Task: estimate the DFT (LDA) result for Pd1 Sn1 U1 [P6_3/mmc].
Answer: density of states within about 0.4 eV of the Fermi level 1.657 states/eV per atom, spin polarisation near the Fermi level 44.94 % and largest spin moment on one atom 2.026 μB
In the lab, Pd1 Sn1 U1 (GaGeLi type, P63mc) shows an ordered moment of 2 μB (for U, approximate value).

Task: estimate the r²SCAN+rVV10 result for a neutral vanadium-on-indium antisite (site 2 of 2) in Al1 In2 O6 V1 [R3] (40-atom supercell).
Answer: net spin moment of the cell 10 μB and largest spin moment on one atom 1.667 μB

Q: What does vdW-DF-cx give for C3 La2 Mo2 [C2/m]?
A: The density of states within about 0.2 eV of the Fermi level is 0.417 states/eV per atom.

Q: What does DFT (r2SCAN) give for Al1 In1 Se3 [Cc]?
A: The mean electron mass is 0.21 m_e.

Q: What does r²SCAN+rVV10 give for v_{Ru}^{×} in Ge3 Ru4 V1 [I4/mmm] (32-atom supercell, referenced to the pure elements)?
A: The defect formation energy is 1.00 eV.

Task: estimate the optPBE-vdW result for Rh_{Mo}^{×} (site 1 of 2) in Ir1 Mo2 Rh1 [Pmm2] (32-atom supercell, referenced to the pure elements) (remark: doubtful: it includes the strain energy of another functional's geometry).
Answer: defect formation energy -0.17 eV

Task: estimate the hybrid DFT (HSE06) result for ZnCd5S5Se [P2].
Answer: density 4.796 g/cm³, mean distance to the nearest neighbour 2.482 Å, lattice constant a 5.849 Å, lattice constant b 5.849 Å, lattice constant c 9.245 Å and β of the conventional cell 108.4 °

Task: estimate the DFT-PBEsol result for Bi1 Ca1 O4 Sb1 [Cm].
Answer: mean distance from Bi to its 3 nearest neighbours 2.189 Å and mean distance from Sb to its 3 nearest neighbours 2.096 Å

Task: estimate the DFT (r2SCAN) result for Ba1 Mg1 Pd1 Zn1 [R3m].
Answer: lattice constant a 4.640 Å and lattice constant c 17.05 Å

Task: estimate the DFT-PBEsol result for the (0 1 0) surface plane of Al4 Cu2 Ti3 [C2/m] (6.4 Å thick layer).
Answer: work function 4.54 eV

Q: What does HSE06+D3 give for a sheet of Al2S2Se [C2/m] (4 layers)?
A: The ionization energy is 6.45 eV.

Q: What does hybrid DFT (HSE06) give for gamma-CsPbI3 [Pnma]?
A: The calculated band gap is 3.25 eV.

Q: What does DFT-PBEsol give for Ag2 Pt3 [I4/mmm]?
A: The elastic constant C33 is 243.5 GPa, the elastic constant C44 is 73.13 GPa, the Poisson's ratio (Hill average) is 0.374, the longitudinal speed of sound in a polycrystal is 3.998 km/s, the transverse speed of sound in a polycrystal is 1.796 km/s and the elastic Debye temperature is 241.5 K.

Q: What does hybrid DFT (HSE06) give for Pt_{Nb}^{×} in Nb1 Pt1 Ru2 [P4/mmm] (32-atom supercell, referenced to the pure elements) (remark: doubtful: it includes the strain energy of another functional's geometry)?
A: The defect formation energy is 3.30 eV.

Q: What does DFT (r2SCAN) give for V_{Ni}^{×} (site 5 of 5) in Fe1 Mo1 Ni14 [P4/mmm] (32-atom supercell, referenced to the pure elements) (remark: doubtful)?
A: The defect formation energy is 1.67 eV.

Q: What does DFT (r2SCAN) give for Mn2IrSi [F-43m]?
A: The net moment is 1.96 μB/atom.

Q: What does r²SCAN50 give for Hg_{Cd}^{×} (next to 1 Se and 3 Te) in Cd2 Hg2 Se3 Te1 [P3m1] (32-atom supercell)?
A: The calculated widest gap near the Fermi level is 2.238 eV and the calculated gap between filled and empty levels is 2.238 eV.

Task: estimate the DFT-PBEsol result for Ge1 P4 Si1 Zn2 [I-4].
Answer: energy of formation -0.27 eV/atom

Task: estimate the DFT (r2SCAN) result for S_{Se} (next to 3 Cd and 1 Mg) in Cd6 Mg1 Se8 Zn1 [I-4m2] (substituted fraction x = 1/16) (remark: doubtful: the k-mesh, or the interpolation on it, may be too coarse).
Answer: lattice constant a 8.562 Å and lattice constant c 12.00 Å

Task: estimate the WC result for the (1 1 0) surface plane of Br4 Cs2 F2 Ta1 [C2/m] (18.3 Å thick layer).
Answer: work function 3.45 eV

Q: What does DFT (r2SCAN) give for V_{W}^{×} in Co1 Rh2 W1 [Ama2] (32-atom supercell)?
A: The density of states within about 0.4 eV of the Fermi level is 0.631 states/eV per atom, the spin polarisation near the Fermi level is -19.09 %, the net spin moment of the cell is 12.39 μB and the largest spin moment on one atom is 1.874 μB.

Q: What does hybrid DFT (HSE06) give for the (1 1 0) surface plane of Cu1 Hf1 Pd1 [P4/mmm] (9.5 Å thick layer) (remark: doubtful: it includes the strain energy of another functional's geometry)?
A: The surface energy is 1.68 J/m2.

Q: What does r²SCAN+D3(BJ)-ATM give for the (1 0 0) surface plane of Ge1 Hf1 Ta1 [I4/mmm] (7.7 Å thick layer)?
A: The density of states within about 0.2 eV of the Fermi level is 0.870 states/eV per atom.

Q: What does DFT-PBEsol give for the (11-20) surface plane of As4 B1 Ga4 Sb1 [R3m] (7.9 Å thick layer)?
A: The surface energy is 0.45 J/m2.

Q: What does hybrid DFT (HSE06) give for Cd substituting for Ag in Sr2Ir3AgSn4 [P-4m2] (1 in 4)?
A: The density of states within about 0.4 eV of the Fermi level is 0.504 states/eV per atom.

Q: What does DFT-PBEsol give for Cd2 S1 Te4 Zn3 [R3m]?
A: The volume is 28.5 Å³/atom.

Task: estimate the TM result for Br1 Cl11 Cs4 Rh2 Tl2 [Pm] (near configuration) (remark: doubtful: it includes the strain energy of another functional's geometry).
Answer: interaction energy of the pair (negative for attraction) -0.002 eV

Task: estimate the HSE12s result for the (1 1 0) surface plane of Fe4 Ni1 Pt1 [Pmmm] (4.2 Å thick layer).
Answer: density of states within about 0.2 eV of the Fermi level 0.314 states/eV per atom and largest spin moment on one atom 3.531 μB

Task: estimate the DFT (LDA) result for a neutral As-on-Ga antisite (next to 4 Sb) in Ga2Al5As2Sb5 [R3m] (42-atom cell).
Answer: net spin moment of the cell 0.014 μB and largest spin moment on one atom 0.001 μB

Q: What does hybrid DFT (HSE06) give for the (1 1 1) surface plane of YbAl3 (ytterbium trialuminide) [Pm-3m] (9.7 Å thick layer)?
A: The calculated band gap is 0.00 eV.
Measurements on bulk YbAl3 (Pm-3m) find a band gap of 0 eV (a metal, no gap).

Task: estimate the DFT (r2SCAN) result for Ag1 Al2 Y1 [C2/m].
Answer: density of states within about 0.4 eV of the Fermi level 0.484 states/eV per atom

Q: What does HSE06+D3(BJ) give for Hf4PtS10 [C2/m]?
A: The calculated smallest direct gap is 2.025 eV.